Simulation summary

La2Ag2O5 in C2/m, at 8 GPa; r²SCAN; volume per atom: 14 A^3/atom
NdSF in Cmme; SevenNet-0 (machine-learned potential); volume per atom: 18 A^3/atom; vs measured: NdSF (P4/nmm): volume = 17.76 Å³/atom (diffraction)